Within r²SCANh, CdCl2-type cobalt dichloride is found to have a volume per atom of 21.9 Å³/atom. Experimentally, CoCl2 (R-3m) has a volume of 21.09 Å³/atom (diffraction).

CsErZnTe3 [Cmcm] was studied in revTPSS, where its formation energy equals -1.11 eV atom⁻¹.